First-principles data

r²SCAN predicts that CdZn4Se4S (space group Imm2) has a r2SCAN band gap at 300 K of 1.57 eV.
r²SCAN predicts that Mg2InNbO6 (space group R3) has a r2SCAN band gap at 300 K of 3.18 eV.
r²SCAN gives GaAl3N4 (space group Pmn21) a r2SCAN band gap at 300 K of 3.72 eV. As measured, Al0.75Ga0.25N (alloy, wurtzite, P63mc) has a band gap of 5.25 eV (film, 300 K, deep-UV photoluminescence).
r²SCAN gives rhombohedral BaTiO3 (space group R3m) a r2SCAN band gap at 300 K of 2.38 eV. In the lab, BaTiO3 (tetragonal, P4mm) shows a band gap of 3.2 eV (approximate).
r²SCAN gives CaY2O4 (space group Fd-3m) a r2SCAN band gap at 300 K of 4.28 eV.
r²SCAN gives Ga3AlN4 (space group Pm) a r2SCAN band gap at 300 K of 2.54 eV. As measured, Al0.25Ga0.75N (alloy, amorphous) has an optical gap of 4.1 eV (film, from transmission cutoff near 300 nm, UV-visible transmission).
r²SCAN predicts that Ruddlesden-Popper Ba2ZrO4 has a r2SCAN band gap at 300 K of 3.13 eV.
r²SCAN predicts that tetragonal rutile SnO2 has a r2SCAN band gap at 300 K of 1.31 eV. In experiments on SnO2 (P42/mnm), the band gap is 3.8 eV (rutile, powder, UV-vis-NIR diffuse reflectance).
r²SCAN predicts that Zn2SeS (space group P3m1) has a r2SCAN band gap at 300 K of 1.88 eV.
r²SCAN gives Mg6TiO8 (space group Fm-3m) a r2SCAN band gap at 300 K of 3.23 eV.
r²SCAN gives Li7NbO6 (space group R3) a r2SCAN band gap at 300 K of 3.26 eV.
r²SCAN predicts that TcP3 (space group Pnma) has a r2SCAN band gap at 300 K of 0.41 eV.
r²SCAN predicts that Ag2CdZn3Ga2S8 (space group P1) has a r2SCAN band gap at 300 K of 1.81 eV.
r²SCAN gives Ga7BN8 (space group Cm) a r2SCAN band gap at 300 K of 2.21 eV.